First-principles data

* CoNiAlSi₂ (P2/m), 1 + 1 superlattice: PBEsol density of states within about 0.4 eV of the Fermi energy 0.247 states/eV per atom
* BaWNiAs2 (I-4m2): LDA density of states within about 0.4 eV of the Fermi energy 0.710 states/eV per atom
* Cu3In (Pmmn): r2SCAN+SOC density of states within about 0.4 eV of the Fermi energy 0.306 states/eV per atom
* MoWN4 (P-6m2), 2 + 2 superlattice: PBEsol E_f -0.53 eV per atom
* Nb₄PdIn (Cmmm): vdW-DF-cx density of states within about 0.4 eV of the Fermi energy 0.749 states/eV per atom
* ZrSnSe₂S₂ (P4̄), 2 + 2 superlattice: PBEsol average volume per atom 29.2 Å^3/atom
* YCu₂Ni₂In (P4̄m2), 2 + 2 superlattice: PET-OMat-S (machine-learned potential) Hill shear modulus 45.58 GPa, Young's modulus (Voigt–Reuss–Hill average) 120.4 GPa, Voigt-Reuss-Hill Poisson ratio ν_VRH 0.321, polycrystalline longitudinal sound velocity 4.588 km s⁻¹, S-wave velocity of the polycrystalline material 2.358 km s⁻¹, Debye temperature ΘD from the average sound velocity 317.9 K
* rock-salt HgTe: PBEsol average volume per atom 27.1 Å^3/atom [experiment: HgTe (F-43m): volume 33.50 Å³/atom (diffraction)]
* ordered Fe₂CoSi₀.₅Ge₀.₅ (P4̄m2), 1 + 1 superlattice: OFR2 (remark: doubtful: it includes the strain energy of another functional's geometry) E_f -0.27 eV per atom
* ordered Co₃Al₀.₅Ga₀.₅ (P4/mmm), 1 + 1 superlattice: PBEsol+DMFT largest paramagnetic-state d-shell local moment at long times 0.917 μ_B, max. d-shell μ_inst 1.625 μ_B, mass enhancement m*/m 2.119
* Ni₂B (P6₃/mmc): HSE06 (remark: doubtful: it includes the strain energy of another functional's geometry) E_f -0.02 eV per atom [experiment: Ni2B (tetragonal, I4/mcm): formation enthalpy -63.8 kJ/mol (298 K)]
* SnPbTe2 (P-3m1), 1 + 1 superlattice: PBEsol density of states within about 0.4 eV of the Fermi energy 0.175 states/eV per atom